Simulation summary

InPt₅P (P4/mmm, #123)
functional: PET-OMat-S (machine-learned potential)
volume: 16.1 Å³/atom

Ni₄Ca₃SrC₄ (I-42m, #121)
functional: PBEsol
volume: 15.9 Å³/atom

In₃GaSb₃As (Pmm2, #25)
functional: HSE06
volume: 31.6 Å³/atom

In₃HfN₄ (Pm-3m, #221), +1.6% (110) biaxial strain
functional: MACE-MPA-0 (machine-learned potential)
volume: 13.2 Å³/atom

ZnCuAg₂ (C2/m, #12)
functional: PET-OMat-S (machine-learned potential)
volume: 15.6 Å³/atom

Cd₄SeO₃ (P-43m, #215)
functional: vdW-DF-cx
volume: 18.6 Å³/atom

1T-hafnium diselenide, under uniaxial strain of -0.5% in the [11-20] direction
functional: r2SCAN+D3(BJ)
volume: 25.0 Å³/atom

niobium diarsenide (C2/m, #12), +0.5% (001) biaxial strain
functional: r²SCAN
volume: 18.3 Å³/atom
experimental value: unstrained NbAs2 (C2/m): volume = 18.01 Å³/atom (295 K, diffraction)